Computed values

crystal & symmetry & system & functional & result & experiment \\
\hline
TiAl2 & Cmmm & - & DFT (LDA) & reflectance R at λ = 589 nm 54.30 %; refractive index at 589 nm 3.098; extinction coefficient k at 589 nm 3.212; refractive index at 193 nm 1.293; extinction coefficient k at 193 nm 3.115 & - \\
hexagonal Mn$_6$BSi$_2$ & No. 189 & spins alternating (0001) planes & DFT (r2SCAN) & reflectance R at λ = 589 nm 54.34 %; refractive index at 589 nm 4.128; extinction coefficient k at 589 nm 3.141; refractive index at 193 nm 1.910; extinction coefficient k at 193 nm 1.924 & - \\
tetragonal Cu$_5$NiPt$_4$ & No. 123 & +1% biaxial strain in the (001) plane & DFT (PBEsol) & reflectance R at λ = 589 nm 62.17 %; refractive index at 589 nm 2.272; extinction coefficient k at 589 nm 3.650; refractive index at 193 nm 1.402; extinction coefficient k at 193 nm 1.572 & - \\
Nb4LiAlC2 & P-6m2 & - & DFT (r2SCAN) & reflectance R at λ = 589 nm 43.04 %; refractive index at 589 nm 2.791; extinction coefficient k at 589 nm 2.286; refractive index at 193 nm 1.767; extinction coefficient k at 193 nm 1.980 & - \\
magnesium aluminate spinel & - & +1.5% uniaxial strain along [111], other dimensions held & DFT (PBEsol) & reflectance R at λ = 589 nm 8.034 %; refractive index at 589 nm 1.791; extinction coefficient k at 589 nm 0.000; refractive index at 193 nm 2.036; extinction coefficient k at 193 nm 0.223 & unstrained MgAl2O4 (Fd-3m): refractive index 1.718 (powder, at 589 nm, grain immersion) \\
tetragonal AuSc$_2$ & No. 139 & - & TPSS & reflectance R at λ = 589 nm 56.93 %; refractive index at 589 nm 1.860; extinction coefficient k at 589 nm 3.016; refractive index at 193 nm 1.617; extinction coefficient k at 193 nm 2.501 & - \\
Sr2ZnAsPO8 & R3m & - & HSE06+BSE & reflectance R at λ = 589 nm 9.461 %; refractive index at 589 nm 1.888 & - \\
trigonal SnZrS$_2$Te$_2$ & No. 164 & - & DFT (PBEsol) & reflectance R at λ = 589 nm 39.45 %; refractive index at 589 nm 3.764; extinction coefficient k at 589 nm 1.473; refractive index at 193 nm 1.166; extinction coefficient k at 193 nm 2.332 & - \\